Simulation summary

Crystal & Symmetry & System & Method & Result & observed \\
\hline
SnPS$_{3}$ & - & isolated sheet & PBE & lattice constant a 6.658 Å; height between the outermost atoms 3.385 Å & - \\
Sn$_{2}$SeS$_{3}$ & R$\bar{3}$m, rhombohedral & point defect $\mathrm{Cl_{S}}$, 1 out of 12 & PBE & lattice constant a 7.644 Å; lattice constant c 18.26 Å; mean distance from the doped site to its 3 nearest neighbours 2.828 Å; change in volume per atom 0.984 % & - \\
pyrite-type nickel disulfide & Pa$\bar{3}$, cubic & point defect $\mathrm{Se_{S}}$, x_Se = 6.25% & PBEsol & lattice constant a 5.542 Å; mean distance from the doped site to its 4 nearest neighbours 2.351 Å; change in volume per atom 1.170 % & - \\
NiAs-type SnCu & P6$_{3}$/mmc, hexagonal & - & r²SCAN & lattice constant a 4.143 Å; lattice constant c 5.004 Å; density 8.135 g/cm³; mean distance to the nearest neighbour 2.601 Å; shortest distance between two atoms 2.502 Å & a = 4.19, c = 5.086 Å (NiAs type) \\
Hf3TiCN3 & R3m & - & PBE & lattice constant a 3.187 Å; lattice constant c 31.08 Å & - \\
Sc$_{2}$Zn$_{2}$InGaO$_{8}$ & Cm, monoclinic & - & PBEsol & lattice constant a 17.59 Å; lattice constant b 3.346 Å; lattice constant c 5.770 Å & - \\
AuGa$_{2}$ & Fm$\bar{3}$m, cubic & - & r²SCAN & lattice constant a 6.104 Å & a = 6.06 Å (C1 (fluorite or antifluorite type)) \\
In$_{3}$Al$_{2}$P$_{5}$ & R3m, rhombohedral & - & PBE & lattice constant a 4.084 Å; lattice constant c 50.16 Å; density 3.805 g/cm³; mean distance to the nearest neighbour 2.467 Å; shortest distance between two atoms 2.372 Å & - \\
Ag$_{3}$Cu$_{3}$Sn$_{2}$ & Pmm2, orthorhombic & point defect $\mathrm{In_{Sn}}$ (site 2 of 2), x_In = 12.5% & PBEsol & lattice constant a 4.485 Å; lattice constant b 5.805 Å; lattice constant c 4.947 Å; mean distance from the doped site to its 12 nearest neighbours 2.870 Å; change in volume per atom -0.199 % & - \\
WMoSi$_{4}$ & Fddd, orthorhombic & substitutional vanadium impurity at the molybdenum site, 1 out of 4 & PBEsol & lattice constant a 6.377 Å; lattice constant b 6.375 Å; lattice constant c 15.64 Å; mean distance from the doped site to its 10 nearest neighbours 2.573 Å; change in volume per atom -0.701 % & - \\
InGaAl2Sb4 & P1 & - & PBEsol & lattice constant a 4.408 Å; lattice constant b 7.631 Å; lattice constant c 7.652 Å & - \\
Li2NbBiO6 & R3 & - & PBE & lattice constant a 5.404 Å; lattice constant c 14.60 Å & - \\
SnGe$_{7}$ & P3m1, trigonal & point defect $\mathrm{Al_{Sn}}$, 1 out of 4 & PBEsol & lattice constant a 4.061 Å; lattice constant c 13.43 Å; mean distance from the doped site to its 4 nearest neighbours 2.460 Å; change in volume per atom -1.575 % & - \\
Zr$_{2}$N & P4$_{2}$/mnm, tetragonal & point defect $\mathrm{Nb_{Zr}}$, x_Nb = 6.25% & PBEsol & lattice constant a 5.351 Å; lattice constant c 3.264 Å; mean distance from the doped site to its 3 nearest neighbours 2.193 Å; change in volume per atom -1.113 % & - \\
NbMoSe$_{4}$ & - & isolated sheet & r²SCAN & lattice constant a 3.413 Å; lattice constant b 5.909 Å; mean distance to the nearest neighbour 2.554 Å; height between the outermost atoms 3.341 Å; mean distance from Mo to its 6 nearest neighbours 2.552 Å & - \\
Hf$_{5}$CN$_{4}$ & I4/m, tetragonal & - & r²SCAN & lattice constant a 7.181 Å; lattice constant c 4.527 Å; density 13.66 g/cm³; mean distance to the nearest neighbour 2.252 Å; mean distance from N to its 6 nearest neighbours 2.273 Å & - \\
germanium monoselenide (GeSe) & Pnma, orthorhombic & +2% biaxial strain in the (100) plane & rVV10 & lattice constant a 11.19 Å; lattice constant b 4.030 Å; lattice constant c 4.575 Å & GeSe (Pnma): a = 10.79, b = 3.82, c = 4.38 Å (diffraction, on the paper's own axes) \\
AlBP$_{2}$ & Pm, monoclinic & point defect $\mathrm{Si_{P}}$ (site 2 of 6), 1 out of 12 & PBE & lattice constant a 6.189 Å; lattice constant b 3.509 Å; lattice constant c 8.917 Å; mean distance from the doped site to its 4 nearest neighbours 2.241 Å; change in volume per atom 0.171 % & - \\
Cd5S4Se & Imm2 & - & r²SCAN & lattice constant a 4.196 Å; lattice constant b 20.99 Å; lattice constant c 5.929 Å; density 4.893 g/cm³; mean distance to the nearest neighbour 2.556 Å; mean distance from Cd to its 4 nearest neighbours 2.570 Å & - \\
W2S3Se & Cm & - & PBE+D3(BJ) & lattice constant a 25.25 Å; lattice constant b 3.184 Å; lattice constant c 5.509 Å; density 8.342 g/cm³; mean distance to the nearest neighbour 2.427 Å; β of the conventional cell 102.5 ° & - \\
Sr$_{2}$Sc$_{2}$CAs$_{2}$ & P$\bar{6}$m2, hexagonal & - & r²SCAN & lattice constant a 4.062 Å; lattice constant c 12.56 Å & - \\
Hf$_{4}$CN$_{2}$ & I4/mmm, tetragonal & point defect $\mathrm{O_{N}}$, 1 out of 10 & r²SCAN & lattice constant a 4.532 Å; lattice constant c 9.245 Å; mean distance from the doped site to its 6 nearest neighbours 2.333 Å; change in volume per atom 0.030 % & - \\
titania (TiO$_{2}$) & P6$_{3}$/mmc, hexagonal & - & PBEsol & lattice constant a 5.903 Å; lattice constant c 9.622 Å; density 1.827 g/cm³; mean distance to the nearest neighbour 1.806 Å; mean distance from Ti to its 4 nearest neighbours 1.806 Å & TiO2 (rutile, P42/mnm): density 4.25 g/cm³ (synthetic) \\
SnGeHf$_{2}$O$_{6}$ & - & isolated sheet & r²SCAN & lattice constant a 5.324 Å; height between the outermost atoms 4.248 Å & - \\
W3S4Se2 & Cm & - & rev-vdW-DF2 & lattice constant a 12.78 Å; lattice constant b 3.216 Å; lattice constant c 9.761 Å; density 8.194 g/cm³; mean distance to the nearest neighbour 2.444 Å; β of the conventional cell 122.2 ° & - \\
δ-gallium(II) selenide & P6$_{3}$mc, hexagonal & - & r²SCAN+D3(BJ) & lattice constant a 3.755 Å; lattice constant c 32.08 Å; density 5.043 g/cm³; mean distance to the nearest neighbour 2.443 Å; mean spacing of the layers 8.020 Å & a = 3.755, c = 31.99 Å (δ, single crystal, X-ray diffraction); GaSe (hexagonal): density 5.03 g/cm³ (300 K) \\
CdHg$_{2}$Te$_{3}$ & C2, monoclinic & point defect $\mathrm{Cl_{Te}}$ (2-fold site), x_Cl = 8.33% & PBE & lattice constant a 7.978 Å; lattice constant b 4.723 Å; lattice constant c 10.55 Å; mean distance from the doped site to its 2 nearest neighbours 2.733 Å; change in volume per atom -3.281 % & - \\
Hf2TiN3 & I4/mmm & Zr substituting for Hf, 1 in 10 & PBEsol & lattice constant a 3.127 Å; lattice constant c 13.28 Å; mean distance from the doped site to its 6 nearest neighbours 2.242 Å; change in volume per atom 0.315 % & - \\
Bi$_{3}$Te$_{2}$Se & P3m1, trigonal & point defect $\mathrm{S_{Se}}$ (3-fold site), x_S = 12.5% & PBE+D3(BJ) & lattice constant a 4.349 Å; lattice constant c 23.23 Å; mean distance from the doped site to its 3 nearest neighbours 2.812 Å; change in volume per atom -0.515 % & - \\
AlGaAs$_{2}$ & I$\bar{4}$m2, tetragonal & point defect $\mathrm{Te_{As}}$ (next to 2 Al and 2 Ga), 1 out of 16 & PBEsol & lattice constant a 8.116 Å; lattice constant c 11.37 Å; mean distance from the doped site to its 4 nearest neighbours 2.685 Å; change in volume per atom 1.795 % & - \\
germanium monosulfide (GeS) & - & isolated sheet & PBE & lattice constant a 3.672 Å; lattice constant b 4.435 Å; mean distance to the nearest neighbour 2.417 Å; height between the outermost atoms 2.543 Å; mean distance from Ge to its 3 nearest neighbours 2.454 Å & - \\
Re$_{4}$As$_{6}$S$_{3}$ & R3m, rhombohedral & point defect $\mathrm{Nb_{Re}}$ (next to 3 As, 3 Re and 3 S), 1 out of 8 & PBEsol & lattice constant a 7.020 Å; lattice constant c 17.14 Å; mean distance from the doped site to its 9 nearest neighbours 2.630 Å; change in volume per atom 1.570 % & - \\